Computed values

When PdRuCo8 (space group P2/m) (-2% biaxial strain in the (010) plane) is calculated with DFT (PBEsol), the mean atomic volume is 10.9 Å³ per atom. We ran HSE06 hybrid DFT on trigonal ordered Hf0.5Ti0.5S2 (space group P-3m1, No. 164) (-2% (0001) biaxial strain) and found that its computed smallest valence-to-conduction band gap at the same k-point is 1.177 eV. We ran DFT (PBE) on tetragonal IrCoNiSi6 (space group I4mm, No. 107) and found that its mean atomic volume is 13.9 Å³ per atom. When orthorhombic Ta2NbPO10 (space group Pmm2, No. 25) is calculated with HSE06 hybrid DFT, the computed smallest valence-to-conduction band gap at the same k-point is 2.322 eV. We ran DFT (PBE) on orthorhombic SnTiO3 (space group Amm2, No. 38) and found that its mean atomic volume is 13.1 Å³ per atom. When cubic ordered CsTa0.5Nb0.5O3 (space group Fm-3m, No. 225) (at 2.5 GPa) is calculated with HSE06@PBE, the computed smallest valence-to-conduction band gap at the same k-point is 3.265 eV. Experiment gives GaTe (C2/m) a volume of 29.94 Å³/atom (diffraction). We ran DFT-LDA on hexagonal gallium monotelluride and found that its mean atomic volume is 29.3 Å³ per atom. In the lab, unstrained Ru2B3 (P63/mmc) shows a volume of 9.36 Å³/atom (diffraction). We ran DFT (PBEsol) on hexagonal Ru2B3 (space group P63/mmc, No. 194) (+0.5% (0001) biaxial strain) and found that its mean atomic volume is 9.3 Å³ per atom.